First-principles data

At the DFT (PBE) level, B2 LiMg (Pm-3m) (at 6 GPa) shows a cell parameter a of 3.244 Å, a volumetric mass density of 1.520 g cm⁻³, an average nearest-neighbor distance of 2.810 Å, a shortest Mg–neighbor distance in the first coordination shell of 2.810 Å, a maximum first-shell bond length around magnesium of 2.810 Å and a change in cell volume of -15.56 %.

According to DFT-LDA, Si3 Sn1 (P-4m2, no. 115) (-0.8% biaxial strain in the (001) plane) (remark: without LO-TO splitting) has a top zone-centre optical mode of 465 1/cm.

According to SevenNet-0 (machine-learned potential), B6 Mo5 (Cmmm, no. 65) has a formation energy per atom of -0.56 eV per atom.

According to revPBE, AlB2-type VB2 (remark: without LO-TO splitting) has a top zone-centre optical mode of 908 1/cm.

At the DFT-LDA level, Al1 P2 Sb1 (P-4m2, no. 115) shows a D(E) averaged from about 0.2 eV below to about 0.2 eV above EF of 0.377 states/eV per atom and an average electron speed at the Fermi level of 5.124 10⁵ m/s.

According to DFT (PBEsol), Ba1 Ca2 F6 (P-3m1, no. 164) has a volumetric mass density of 4.010 g cm⁻³, an average nearest-neighbor distance of 2.354 Å, a cell parameter a of 4.027 Å, a c-axis length of 9.771 Å and a Ba-site bond length averaged over the 8 nearest neighbours of 2.589 Å.

At the DFT (PBE) level, SnZn2Se2Te (P-3m1) shows a V/N of 23.8 Å3/atom.

At the SevenNet-l3i5+D3(BJ) (machine-learned potential) level, O6 Pb2 Ti1 Zr1 (Pmm2, no. 25) shows a V/N of 14.0 Å3/atom.

At the GFN1-xTB (tight binding) level, Co3 Ni1 Si8 (C2/m, no. 12) (-3.6% uniaxial strain along [001]) shows a strain energy of 6.940 meV/atom and a tension-positive uniaxial stress of -4.480 GPa.

According to DFT (PBE), Co7 Mg1 O8 (P3m1, no. 156) (remark: not the ground state) has a V/N of 11.8 Å3/atom.

According to DFT (PBE), a nanosheet of Bi1 Sb1 Sn1 Te4 has a calculated energy gap of 0.71 eV.

According to DFT (PBE), C2 Ge1 Si5 (Cmm2, no. 35) has a D(E) averaged from about 0.2 eV below to about 0.2 eV above EF of 0.105 states/eV per atom.

According to DFT (PBEsol), O2 Si1 (P1, no. 1) (-2% biaxial strain in the (001) plane) has a maximum first-shell bond length around oxygen of 1.643 Å and an out-of-plane strain normal to (001) of 1.846 %.

According to DFT (PBEsol), Co3 Ge1 Na3 O8 (P2/m, no. 10) has a formation energy per atom of -1.52 eV per atom.

According to MACE-MPA-0 (machine-learned potential), Bi2 Br1 Lu1 O4 (P4/mmm, no. 123) has a formation energy per atom of -2.18 eV per atom.

According to BLYP, wurtzite AlP (P63mc, no. 186) (+1% uniaxial strain along [1-100]) has a strain energy of 0.848 meV/atom and a tension-positive uniaxial stress of 1.221 GPa.

At the DFT (PBEsol) level, TlSe-type InTlTe2 (I4/mcm, no. 140) shows a calculated lowest direct band-gap energy E_dir of 0.394 eV.

At the PBE+D3(BJ) level, S3 Te1 V1 W1 (P3m1, no. 156) (on the lattice of TaWS3Te) shows an average nearest-neighbor distance of 2.456 Å and a V-site bond length averaged over the 6 nearest neighbours of 2.394 Å.

At the LAK level, Ce1 Ni4 Zr1 (F-43m, no. 216) shows a D(E) averaged from about 0.2 eV below to about 0.2 eV above EF of 1.302 states/eV per atom.

According to SevenNet-0 (machine-learned potential), Ca1 Pd2 Si2 (I4/mmm, no. 139) has a formation energy per atom of -0.81 eV per atom.

At the GFN1-xTB (tight binding) level, SnSi7 (R3m) (-2% biaxial strain in the (0001) plane) shows a V/N of 22.4 Å3/atom.

According to DFT-LDA, Cd1 Mg2 O4 Sn1 (Pm, no. 6) has a hole eff. mass (directional harmonic avg.) of 0.541 mₑ.

According to DFT (PBEsol), Cu1 Li2 Nb1 O4 (P-6m2, no. 187) has a D(E) averaged from about 0.2 eV below to about 0.2 eV above EF of 0.260 states/eV per atom.

At the PET-MAD-S 1.6 (machine-learned potential) level, Ge2Bi2Se2Te3 (Cm) shows a formation energy per atom of -0.17 eV per atom.

At the HSE06 hybrid DFT level, Ge1 O4 Si1 (P21, no. 4) shows a calculated energy gap of 5.74 eV.

According to vdW-DF-C09, Sn2GeSiO8 (Pmmm) (+0.8% uniaxial strain along [100]) has a hole eff. mass (directional harmonic avg.) of 1.625 mₑ.

According to DFT-LDA, RuMoGeSi3 (P4mm) has a formation energy per atom of -0.35 eV per atom.

At the optB86b-vdW level, Co (Fm-3m, no. 225) shows a V/N of 10.6 Å3/atom. Experimentally, it has a volume of 11.13 Å³/atom (291 K, diffraction).

According to DFT-LDA, Ba2 Fe1 Nb1 O6 (P4/mmm, no. 123) (started as P4/mmm) (remark: not the ground state; doubtful: it includes the strain energy of another functional's geometry) has a formation energy per atom of -2.97 eV per atom.

According to DFT (PBEsol), NiAs-type TiSb (started as P63/mmc) has a formation energy per atom of -0.51 eV per atom. Measurements on TiSb (P63/mmc) find a formation enthalpy of -140.6 kJ/mol (combustion calorimetry).

At the GW (G₀W₀@PBE) level, Al1 As1 Ga3 P3 (R3m, no. 160) shows a calculated energy gap of 2.10 eV.

At the revPBE level, Br1 Li1 Ni1 O6 (P312, no. 149) shows a calculated energy gap of 1.06 eV.